Computed values

We ran r2SCAN meta-GGA on ordered Ta$_{0.2}$Nb$_{0.8}$C (C2/m) and found that its ΔE$_f$ is -0.71 eV atom⁻¹.
We ran DFT (PBEsol) on Sn2Si3Ge5 (I-4m2) (-0.8% uniaxial strain along [110]) and found that its average volume per atom is 23.8 Å³/atom.
We ran rev-vdW-DF2 on hafnium iridium rhodium arsenide (HfIr$_3$Rh$_3$As$_4$) (Amm2) (ε$_{biax}$ = -1% in the (100) plane) and found that its average volume per atom is 15.8 Å³/atom.
We ran PBE+D3(BJ) on ordered SnBr$_{0.5}$I$_{1.5}$ (P3m1) and found that its volumetric mass density is 4.993 g/cm³, its average nearest-neighbor distance ⟨d$_{NN}$⟩ is 3.126 Å, its lattice parameter along the a axis is 4.430 Å, its lattice parameter c is 13.66 Å and its mean Sn-site bond distance (CN = 6) is 3.141 Å.
When the Pt-Rh-Co compound PtRhCo$_2$ (R$\bar{3}$m) is calculated with DFT (PBEsol), the volumetric mass density is 13.61 g/cm³, the average nearest-neighbor distance ⟨d$_{NN}$⟩ is 2.583 Å, the lattice parameter along the a axis is 2.636 Å, the lattice parameter c is 25.29 Å and the mean Pt-site bond distance (CN = 12) is 2.634 Å.
When LaFeO3 (Pnma) at ambient pressure is measured, the volume is 12.10 Å³/atom (50 K, diffraction). When cubic LaFeO$_3$ (Pm$\bar{3}$m) (at 2.5 GPa) is calculated with MACE-MPA-0 (machine-learned potential), the average volume per atom is 12.2 Å³/atom.
When ordered Cs$_{0.5}$Rb$_{0.5}$GeBr$_3$ (Pm) is calculated with r2SCAN meta-GGA (remark: doubtful: it includes the strain energy of another functional's geometry), the ΔE$_f$ is -1.32 eV atom⁻¹.
When HfTiSi2O8 (Immm) is calculated with DFT (PBE), the calculated direct gap E$_g$,dir is 1.407 eV.
We ran r2SCAN meta-GGA on SiGeAs$_2$O (P2$_1$) and found that its ΔE$_f$ is -0.60 eV atom⁻¹.
When unstrained NaPb3 (Pm-3m) is measured, the volume is 28.93 Å³/atom (diffraction). When the Na-Pb compound NaPb$_3$ (P4/mmm) (ε$_{biax}$ = -1.5% in the (110) plane) is calculated with r2SCAN meta-GGA, the average volume per atom is 29.0 Å³/atom.
We ran PBE+D3(BJ) on NiBrI (R3m) and found that its average volume per atom is 25.2 Å³/atom.
Experiment gives HfO2 (monoclinic, P21/c) a formation enthalpy of -1117.6 kJ/mol, or -3.861 eV/atom (298 K, combustion calorimetry). When anatase HfO$_2$ is calculated with DFT-LDA (remark: doubtful: it includes the strain energy of another functional's geometry), the ΔE$_f$ is -3.83 eV atom⁻¹.